{"formula": "tetragonal Cr1 O5 Sr3", "sg": "I4/mcm", "xc": "r²SCAN", "magnetic moment [μB per atom]": 0.2}
{"formula": "cubic F2 Pb1", "sg": "Fm-3m", "xc": "PBE", "mean electronic dielectric constant ε∞": 3.327, "directionally averaged long-wavelength refractive index": 1.824, "birefringence (ne − no)": 0.000, "experiment": "electronic permittivity 2.9 (fluorite, approximate value), refractive index 1.767 (CaF2 type, at 589 nm)"}
{"formula": "orthorhombic Si4 Ta3 Zr1", "sg": "Pmm2", "xc": "PBE", "lattice constant a [Å]": 3.440, "lattice constant b [Å]": 7.894, "unit-cell edge length c [Å]": 4.896, "density ρ [g cm⁻³]": 9.322, "average distance from each atom to its closest neighbor [Å]": 2.660}
{"formula": "anatase-type ZrO2", "case": "-1.5% (001) biaxial strain", "xc": "PBEsol", "lattice constant a [Å]": 3.941, "unit-cell edge length c [Å]": 10.88, "density ρ [g cm⁻³]": 4.844, "average distance from each atom to its closest neighbor [Å]": 2.048, "smallest first-neighbour distance of oxygen [Å]": 2.048, "largest O–ligand distance in the first coordination shell [Å]": 2.162, "experiment": "unstrained ZrO2 (phase not stated): density 6.1 g/cm³ (ceramic, hot isostatically pressed)"}
{"formula": "CoNiGeSi", "sg": "P21/m", "xc": "PBEsol", "volume per atom [Å^3/atom]": 12}
{"formula": "CdSiCS", "sg": "P3m1", "xc": "MACE-MPA-0 (machine-learned potential)", "lowest zone-center optical phonon frequency (negative if imaginary) [cm^-1]": 67.65}
{"formula": "monoclinic Ga5 In1 N6", "sg": "Cm", "xc": "PBE", "volume per atom [Å^3/atom]": 12}
{"formula": "rock-salt MnO", "xc": "MACE-MPA-0 (machine-learned potential)", "remark": "not the ground state; without LO-TO splitting", "highest Γ-point phonon frequency [cm^-1]": 208, "experiment": "highest zone-centre phonon 267.8 cm⁻¹ (rock salt, paramagnetic, single crystal, 300 K, inelastic neutron scattering)"}
{"formula": "Pd5Hg", "sg": "P3m1", "case": "+1% biaxial strain in the (11-20) plane, other dimensions held", "xc": "PBE", "average distance from each atom to its closest neighbor [Å]": 2.812, "smallest first-neighbour distance of mercury [Å]": 2.880, "largest Hg–ligand distance in the first coordination shell [Å]": 2.918}
{"formula": "orthorhombic B1 N1", "sg": "Fmm2", "case": "-2.4% (010) biaxial strain", "xc": "GFN1-xTB (tight binding)", "strain energy [meV per atom]": 38.50, "mean biaxial stress (tension positive) [GPa]": -29.31}
{"formula": "Ba1 O4 Sn3", "case": "nanosheet", "xc": "PBE", "remark": "doubtful: it includes the strain energy of another functional's geometry", "formation enthalpy [eV per atom]": -1.5}
{"formula": "tetragonal As1 Nb1", "sg": "I41md", "case": "+2% (110) biaxial strain", "xc": "HSE06", "remark": "doubtful: the step to a band edge, which was taken from another method's bands, may not hold here", "theoretical energy band gap [eV]": 0.0, "experiment": "unstrained As1 Nb1 (I41md): band gap 0 eV (a metal, no gap)"}